Simulation summary

Crystal & Space group & System & Theory & Remark & Result & expt. \\
\hline
rhombohedral MgHfN₂ & R-3m, #166 & - & GGA-PBE & - & heat of formation -1.4 eV per atom & - \\
monoclinic NaLaFeNbO₆ & P2₁, #4 & - & r2SCAN+U & - & computed min. direct gap 2.71 eV & - \\
tetragonal KPt₂As₂ & I4/mmm, #139 & spin-paired calculation & r²SCAN & - & density 9.64 g/cc; cohesive energy per atom 4.03 eV per atom; DOS at E_F 0.66 per eV per atom & - \\
orthorhombic BaBiO₂Cl & Cmcm, #63 & - & HSE & - & net magnetic moment μ 0.0 μ_B/atom & - \\
tetragonal Na₄OCl₂ & I4/mmm, #139 & - & r2SCAN+rVV10 & - & net magnetic moment μ 0.0 μ_B/atom & - \\
monoclinic Ni₃Se₂S₄ & P2₁/c, #14 & - & HSE & - & computed energy gap 1.7 eV & - \\
orthorhombic MnSe₂ & Pnnm, #58 & - & r²SCAN & - & density 5.28 g/cc; energy above the lowest-energy combination of other phases 74 meV/atom; cohesive energy per atom 3.36 eV per atom; DOS at E_F 0.07 per eV per atom & - \\
monoclinic Fe₂O₃ & Cm, #8 & - & PBE+U & - & maximum local moment m_max 3.80 μ_B; μ_0M 0.00 T; min(E_non-FM) − E_FM -277 meV per magnetic atom & Fe2O3 (α, R-3c): ordered moment = 4.9 μB (for Fe); Fe2O3 (γ (maghemite)): saturation magnetisation = 0.52 T (saturation) \\
triclinic CaMoO₃ & P-1, #2 & - & r2SCAN+U & - & volume per atom 13 A^3/atom & CaMoO3 (Pnma): volume = 11.84 Å³/atom (diffraction) \\
CsRb2YBr6 & P21 & - & r2SCAN+rVV10 & - & volume per atom 39 A^3/atom & - \\
orthorhombic Sc₆NiSi₃ & Amm2, #38 & - & GGA-PBE & - & net magnetic moment μ 0.0 μ_B/atom & - \\
wolframite InTaO4 & P2/c & - & an optimally tuned hybrid (PBE-based, with a spin-orbit correction) & - & computed lowest direct band gap minus fundamental band gap from the optimally tuned hybrid 0.19 eV & - \\
monoclinic WS₂ & P2₁/m, #11 & - & GGA-PBE & - & heat of formation -0.8 eV per atom & WS2 (P63/mmc): formation enthalpy = -259.4 kJ/mol, or -0.8962 eV/atom (thermochemical tables) \\
triclinic MgSO₄·4H₂O & P1, #1 & - & r2SCAN+rVV10 & - & net magnetic moment μ 0.0 μ_B/atom & - \\
Ni7As & Fm-3m & - & GGA-PBE & - & density 8.99 g/cc; energy above the lowest-energy combination of other phases 31 meV/atom; cohesive energy per atom 4.60 eV per atom; DOS at E_F 1.56 per eV per atom & - \\
trigonal AgS & P-3m1, #164 & - & r2SCAN+D4 & - & computed energy gap 0.0 eV & - \\
monoclinic LiHoO₂ & P2₁/c, #14 & - & HSE & 4f moments left out & net magnetic moment μ 0.0 μ_B/atom & - \\
monoclinic K₃NaSn₂O₆ & C2/m, #12 & - & r2SCANh & - & computed energy gap 4.3 eV & - \\
Cr2ThSi2O8 & P422 & - & r2SCAN+U & - & computed energy gap 2.5 eV & - \\
tetragonal Na₂FeGeS₄ & I-4, #82 & - & HSE & - & computed min. direct gap 2.85 eV & - \\
orthorhombic CuMoI₄ & Pmc2₁, #26 & - & HSE06+D3 & - & volume per atom 31 A^3/atom & - \\
α-MoB & - & - & r²SCAN & - & B_0 326 GPa & bulk modulus = 311 GPa (powder, angle-dispersive X-ray diffraction in a diamond anvil cell) \\
tetragonal Mn₄NI₅ & I-4, #82 & - & r2SCAN+U+rVV10 & - & maximum local moment m_max 3.88 μ_B; μ_0M 0.00 T; min(E_non-FM) − E_FM -105.4 meV per magnetic atom & - \\
NaLi2MgAlS4 & P21 & - & r2SCANh & - & heat of formation -1.5 eV per atom & - \\
hexagonal Mg₃BN₃ & P-6m2, #187 & - & r²SCAN & - & density 2.41 g/cc; energy above the lowest-energy combination of other phases 19 meV/atom; cohesive energy per atom 4.70 eV per atom & Mg3BN3 (hexagonal, Mg3BN3(I), low-pressure phase, P63/mmc): density = 2.4 g/cm³ (calculated from lattice parameters) \\
tetragonal KFeF₅ & P4/mmm, #123 & - & r2SCAN+U & - & density 2.85 g/cc & - \\
rhombohedral AgMnO₃ & R-3, #148 & - & r2SCAN+U & - & maximum local moment m_max 2.62 μ_B; μ_0M 0.42 T; spin polarization ratio at the Fermi energy (absolute value) 100 %; min(E_non-FM) − E_FM 40 meV per magnetic atom & - \\
orthorhombic Y₃Mn₂N₅ & Immm, #71 & - & r²SCAN & - & density 5.94 g/cc; energy above the lowest-energy combination of other phases 61 meV/atom; cohesive energy per atom 5.63 eV per atom; DOS at E_F 0.04 per eV per atom & - \\
tetragonal Pt₂RhO₄ & P4₂/mmc, #131 & - & r²SCAN & - & volume per atom 12 A^3/atom & - \\
rhombohedral Pb₅Mn₃O₁₂ & R3, #146 & - & r2SCAN+U & - & computed min. direct gap 0.91 eV & - \\
trigonal SrCa₂H₄Te & P3m1, #156 & - & HSE & - & computed min. direct gap 2.09 eV & - \\
rhombohedral FrTaCl₆ & R-3, #148 & - & HSEsol & - & volume per atom 31 A^3/atom & - \\